DFT results

formula & symmetry & system & functional & remark & result & measured \\
\hline
NbFeAs & F-43m & - & GGA-PBEsol & - & atomic volume 14.9 A^3/atom & - \\
rhombohedral Cu$_{2}$TeF$_{6}$ & R$\bar{3}$, rhombohedral & - & LDA & - & atomic volume 11.4 A^3/atom & - \\
monoclinic LiTa$_{2}$NbO$_{8}$ (lithium tantalum niobium oxide) & C2, monoclinic & - & MACE-MPA-0 (machine-learned potential) & - & E$_{f}$ -2.88 eV per atom & - \\
HfCu3Se2S2 & Cmm2 & - & GGA-PBEsol & - & atomic volume 21.1 A^3/atom & - \\
monoclinic Cd$_{3}$Al$_{3}$Bi$_{3}$SeS$_{2}$ & Cm, monoclinic & at the lattice parameters of Cd$_{3}$Ga$_{3}$Bi$_{3}$SeS$_{2}$ & HSE06 & - & theoretical E$_{g}$^dir 0.194 eV & - \\
rhombohedral Zr-Nb-Al-Ga compound ZrNbAl$_{3}$Ga & R3m, rhombohedral & - & SCAN+rVV10 & - & theoretical bandgap 0.00 eV & - \\
Mg5Si & P-62m & - & AM05 & - & E$_{f}$ 0.06 eV per atom & - \\
rhombohedral Ti-Mo-Pt-Al compound Ti$_{3}$Mo$_{3}$PtAl & R3, rhombohedral & - & PET-MAD-S 1.6 (machine-learned potential) & - & E$_{f}$ -0.43 eV per atom & - \\
tetragonal Mg-Zr-Al compound MgZr$_{6}$Al & P4/mmm, tetragonal & - & EAM (force field) & without LO-TO splitting & highest phonon wavenumber at q = 0 (without LO–TO splitting) 293 cm⁻¹ & - \\
Sc4Te3SeS3 & C2 & - & LDA & doubtful: it includes the strain energy of another functional's geometry & E$_{f}$ -1.55 eV per atom & - \\
triclinic In$_{2}$SnTe$_{5}$ (indium tin telluride) & P1, triclinic & - & HSE06 & - & theoretical E$_{g}$^dir 1.350 eV & - \\
S3 Se1 V1 W1 & P3m1, trigonal & - & r2SCAN+rVV10 & - & magnetic moment 0.15 μ_B/atom & - \\
Nb5Ru & Cmmm & - & HSE06 & without LO-TO splitting & highest phonon wavenumber at q = 0 (without LO–TO splitting) 256 cm⁻¹ & - \\
LuInB2O6 & R-3 & - & MACE-MPA-0 (machine-learned potential) & - & single-crystal elastic constant C44 61.76 GPa; ν (Hill average) 0.301; longitudinal wave velocity of the polycrystalline aggregate 6.144 km/s; transverse sound velocity v$_{t}$ of the polycrystalline aggregate 3.277 km/s; elastic Debye temperature θ$_{D}$ 488.6 K & - \\
monoclinic Si$_{2}$Se$_{3}$O & C2, monoclinic & - & HSE06 & - & theoretical bandgap 3.50 eV & - \\
cubic Sr$_{6}$SnGeO$_{2}$ & Fm$\bar{3}$m, cubic & - & LDA & - & E$_{f}$ -1.66 eV per atom & - \\
B2 ruthenium monoaluminide & - & - & HSE06 & - & atomic volume 13.1 A^3/atom & volume = 13.39 Å³/atom (diffraction) \\
cubic Ti-Ir-Zn-Cu compound TiIrZnCu & F$\bar{4}$3m, cubic & - & vdW-DF2 & - & theoretical bandgap 0.00 eV & - \\
ZnTe & F-43m & +2.25% shear strain between [001] and [110] & mBEEF & - & theoretical E$_{g}$^dir 1.558 eV & unstrained ZnTe (sphalerite, F-43m): band gap = 2.25 eV (at Γ) \\
rhombohedral CsKS (cesium potassium sulfide) & R$\bar{3}$m, rhombohedral & - & PET-OMAD-S (machine-learned potential) & - & E$_{f}$ -1.07 eV per atom & - \\
AlPdNiIn & F-43m & - & GGA-PBEsol & - & compression modulus 154 GPa & - \\
fcc elemental ruthenium & - & - & mBEEF & - & theoretical bandgap 0.00 eV & Ru (P63/mmc): band gap = 0 eV (a metal, no gap) \\
rhombohedral In$_{5}$N$_{4}$ (indium nitride) & R$\bar{3}$m, rhombohedral & - & HSE06+D3(BJ) & - & E$_{f}$ 0.18 eV per atom & - \\
rhombohedral Ga$_{5}$N$_{3}$As$_{2}$ & R3m, rhombohedral & at 5 GPa & r²SCAN & - & softest optical mode frequency at q = 0 (negative if unstable) 46.24 cm⁻¹ & - \\
orthorhombic lanthanum silver oxysulfide & Cmme, orthorhombic & - & r²SCAN & - & E$_{f}$ -2.26 eV per atom & - \\
tetragonal Mn-Re-Rh-Al compound MnReRh$_{4}$Al$_{6}$ & I4/mmm, tetragonal & - & r²SCAN & - & average DOS within approximately ±0.4 eV of the Fermi level 0.307 states/eV per atom; degree of spin polarisation around E$_{F}$ -20.27 %; highest Γ-point phonon frequency of the simulation cell 403.6 cm⁻¹; maximum local spin moment 3.349 μ_B; formation energy referenced to the P4/mmm phases of MnRh$_{2}$Al$_{3}$ and ReRh$_{2}$Al$_{3}$ -40.96 meV atom⁻¹ & - \\
In2Al3P4Sb & R3m & +1% biaxial strain in the (11-20) plane & r2SCAN+D3(BJ) & - & atomic volume 24.3 A^3/atom & - \\
cubic Sr-Pt-Ag compound SrPt$_{4}$Ag & F$\bar{4}$3m, cubic & - & HSE06 & - & theoretical bandgap 0.00 eV & - \\
trigonal Zn$_{4}$SeTe$_{3}$ & P3m1, trigonal & - & GGA-PBEsol & - & m$_{h}$* (harmonic average over directions) 0.213 m_e; modulus of rigidity (Hill average) 24.24 GPa; aggregate Young's modulus Y (VRH) 63.06 GPa; single-crystal elastic constant C11 86.89 GPa; single-crystal elastic constant C12 38.99 GPa & - \\
orthorhombic Ta-Rh compound TaRh & Pnma, orthorhombic & - & HSE12s+SOC & - & average DOS within approximately ±0.2 eV of the Fermi level 0.321 states/eV per atom & - \\
monoclinic cadmium metastannate & P2$_{1}$/m, monoclinic & ε_[010] = -0.75%, uniaxial & MACE-MPA-0 (machine-learned potential) & - & atomic volume 15.6 A^3/atom & - \\
trigonal NiWTe (nickel tungsten telluride) & P3m1, trigonal & - & optB88-vdW & - & single-crystal elastic constant C44 -8.96 GPa & - \\